{"compound": "SnZr₃", "space_group": "P6₃/mmc", "method": "vdW-DF3-opt1", "DOS near E_F (about ±0.2 eV) [states/eV per atom]": 0.847}
{"compound": "Al₃CuTi₂", "space_group": "Pm", "method": "DFT-LDA", "DOS near E_F (about ±0.2 eV) [states/eV per atom]": 0.537}
{"compound": "Ga₂YSr", "space_group": "Amm2", "method": "DFT (PBEsol)", "remark": "doubtful: the average over energy may be far from the value at the Fermi level itself, and can even change the other way", "DOS near E_F (about ±0.2 eV) [states/eV per atom]": 0.731}
{"compound": "GaRhRuSc", "space_group": "F4̄3m", "method": "DFT-LDA", "remark": "without LO-TO splitting", "top zone-centre optical mode [cm-1]": 248}
{"compound": "Mo₂NbCN₂", "space_group": "Amm2", "method": "HISS+SOC", "calculated electronic band gap [eV]": 0.00}
{"compound": "B1 BaTe", "system": "-1.5% biaxial strain in the (110) plane", "method": "PET-OMat-S (machine-learned potential)", "remark": "without LO-TO splitting", "top zone-centre optical mode [cm-1]": 98}
{"compound": "ZnPt₂ScLa", "space_group": "F222", "method": "PBEsol+U", "DOS near E_F (about ±0.4 eV) [states/eV per atom]": 0.687}
{"compound": "GaNi₄Sc", "space_group": "Cmmm", "method": "DFT (PBEsol)", "DOS near E_F (about ±0.2 eV) [states/eV per atom]": 0.609, "Hill-averaged shear modulus G_H [GPa]": 78.03, "VRH-averaged elastic modulus E [GPa]": 203.0, "ħω_p (directional average) [eV]": 3.945, "orientation-averaged ρλ product [10⁻¹⁶ Ω m²]": 12.68, "Poisson's ratio ν_H in the Hill approximation": 0.300}
{"compound": "GeZr₂O₆", "space_group": "Cm", "method": "DFT (PBEsol)", "lowest zone-center optical phonon frequency (negative if imaginary) [cm-1]": 113.1, "⟨ε_∞⟩": 4.722, "isotropically averaged refractive index n(λ → ∞)": 2.173}
{"compound": "OsPt4", "space_group": "I4/m", "method": "DFT (PBEsol)", "formation enthalpy [eV atom⁻¹]": 0.06}
{"compound": "WTaGe", "space_group": "P4/nmm", "system": "on the lattice of TaVGe", "method": "vdW-DF2", "DOS near E_F (about ±0.2 eV) [states/eV per atom]": 0.538}
{"compound": "NiMgO₂", "space_group": "Pmmm", "system": "-1.5% uniaxial strain along [001]", "method": "DFT (r2SCAN)", "maximum zone-centre vibrational frequency of the computational cell [cm-1]": 563.6, "maximum local spin moment [μB]": 1.574, "strain energy [meV atom⁻¹]": 2.109, "applied uniaxial stress (σ > 0 for tension) [GPa]": -5.143}
{"compound": "TaGeP", "space_group": "P4/nmm", "method": "hybrid DFT (HSE06)", "remark": "without LO-TO splitting", "top zone-centre optical mode [cm-1]": 372}
{"compound": "CdPSeTe2", "space_group": "C2/m", "method": "r2SCAN+D3(BJ)", "calculated electronic band gap [eV]": 1.07}
{"compound": "AlGaInN₃", "space_group": "Cmc2₁", "method": "AM05", "electron effective mass m* [m_0]": 0.18}
{"compound": "CdRuSrH₆", "space_group": "R3m", "method": "AM05", "cell volume per atom [Å3/atom]": 11.0}
{"compound": "IrCo₃Ti₄La₂", "space_group": "Amm2", "method": "DFT (r2SCAN)", "formation enthalpy [eV atom⁻¹]": -0.30}
{"compound": "PdFeRe", "space_group": "P3m1", "system": "on the lattice of ReFeNi", "method": "PET-OMat-S (machine-learned potential)", "lowest zone-center optical phonon frequency (negative if imaginary) [cm-1]": 97.08}
{"compound": "Sc₄SiSe₃", "space_group": "I4/mmm", "system": "-1% uniaxial strain along [100]", "method": "DFT (r2SCAN)", "DOS near E_F (about ±0.2 eV) [states/eV per atom]": 0.402, "strain energy [meV atom⁻¹]": 1.245, "applied uniaxial stress (σ > 0 for tension) [GPa]": -2.067}
{"compound": "WLaO₄", "space_group": "Cmmm", "method": "PBEsol+SOC", "DOS near E_F (about ±0.2 eV) [states/eV per atom]": 0.396}
{"compound": "Pt₂Y₂Te", "space_group": "P6̄m2", "system": "on the lattice of Y2Ni2Te", "method": "hybrid DFT (HSE06)", "calculated electronic band gap [eV]": 0.00}
{"compound": "Ge₅C₃", "space_group": "I4̄2m", "method": "PBEsol+D3(BJ)", "calculated smallest valence-to-conduction band gap at the same k-point [eV]": 0.231}
{"compound": "SrLi2O2", "space_group": "I41/amd", "method": "DFT (PBEsol)", "incompressibility [GPa]": 71}
{"compound": "ZrBaN₂", "space_group": "P4/nmm", "method": "DD-r2SCANH", "calculated electronic band gap [eV]": 2.25, "observed": "band gap 1.97 eV (polycrystal, optical absorption edge)"}
{"compound": "Mn₂CaP₂", "space_group": "P3̄m1", "system": "+0.75% uniaxial strain along [0001]", "method": "DFT (PBEsol)", "remark": "without LO-TO splitting", "top zone-centre optical mode [cm-1]": 406}
{"compound": "ZnAuRuZr", "space_group": "Pmmm", "method": "DFT (PBEsol)", "DOS near E_F (about ±0.2 eV) [states/eV per atom]": 0.530, "average v_F [10⁵ m/s]": 4.367, "Hill-averaged shear modulus G_H [GPa]": 54.03, "VRH-averaged elastic modulus E [GPa]": 147.2, "ħω_p (directional average) [eV]": 4.502, "orientation-averaged ρλ product [10⁻¹⁶ Ω m²]": 12.14}
{"compound": "GaMo₂C MAX phase", "method": "rev-vdW-DF2", "calculated electronic band gap [eV]": 0.00, "observed": "band gap 0 eV (a metal, no gap)"}
{"compound": "Ag₂Ir₄Cd₅Mg", "space_group": "I4/mmm", "method": "DFT (r2SCAN)", "cell volume per atom [Å3/atom]": 16.9}
{"compound": "NiSn", "space_group": "P63/mmc", "system": "on the lattice of PtSn", "method": "SOGGA", "total magnetic moment per atom [Bohr magnetons per atom]": 0.00}
{"compound": "K2TiBr4Cl2", "space_group": "I4/mmm", "method": "r2SCAN+rVV10", "cell volume per atom [Å3/atom]": 28.5}
{"compound": "SnLu₄N₂S", "space_group": "P6̄m2", "method": "DFT (PBEsol)", "formation enthalpy [eV atom⁻¹]": -1.62}
{"compound": "NiRh₂MgC", "space_group": "P4/mmm", "system": "-2.4% biaxial strain in the (110) plane, other dimensions held", "method": "hybrid DFT (HSE06)", "lowest zone-center optical phonon frequency (negative if imaginary) [cm-1]": 119.8}